Ta2ZrMoC2 (P3m1); GGA-PBEsol; calculated Eg: 0.00 eV
1T-TaSe2 (P-3m1), -1% biaxial strain in the (0001) plane; rev-vdW-DF2; average volume per atom: 21.5 Å³ per atom; vs observed: unstrained TaSe2 (P63/mmc): volume 21.58 Å³/atom (diffraction)
BiTiLa₂O₆ (#146), under an applied pressure of 2 GPa; GGA-PBEsol; unit-cell edge length a: 5.932 Å; lattice parameter c: 14.79 Å; ρ_calc: 6.972 g cm⁻³; mean nearest-neighbour (NN) spacing: 2.094 Å; shortest Ti nearest-neighbour distance: 1.872 Å; largest Ti–ligand distance in the first coordination shell: 1.872 Å
ordered CoNiGe₀.₅Si₁.₅ (#6); SevenNet-0 (machine-learned potential); min. optical phonon freq. at Γ (imag. as negative): 117.1 cm^-1
PdNi3 (P4/mmm); EAM (force field) (remark: without LO-TO splitting); maximum zone-center phonon frequency (no LO-TO splitting): 289 cm^-1
Ga₂InP₃ (#36), uniaxial [100] strain of +2%; PET-OMAD-S (machine-learned potential); average volume per atom: 22.0 Å³ per atom
Sc3AlN4 (P-43m), +1.5% uniaxial strain along [110]; SevenNet-0+D3(BJ) (machine-learned potential) (remark: without LO-TO splitting); maximum zone-center phonon frequency (no LO-TO splitting): 684 cm^-1
GaInNSb (#160); GGA-PBEsol; heat of formation: 0.11 eV atom⁻¹